## wurtzite zinc oxide (No. 186)
r²SCAN results
heat of formation: -1.6 eV atom⁻¹
experimental value: formation enthalpy = -348 kJ/mol, or -1.803 eV/atom (zincite, 298 K)

## cattierite (cobalt disulfide)
B3LYP results
heat of formation: -0.4 eV atom⁻¹
experimental value: formation enthalpy = -153 kJ/mol

## quartz-type germanium dioxide
vdW-DF3-opt2 results
heat of formation: -1.7 eV atom⁻¹
experimental value: formation enthalpy = -1.904 eV/atom (quartz type)

## H4B2O4 (P21/c)
HSEsol results
heat of formation: -1.5 eV atom⁻¹
experimental value: H4B2O4 (phase not stated): formation enthalpy = -335.6 kcal/mol (single crystal, 298 K, reaction calorimetry)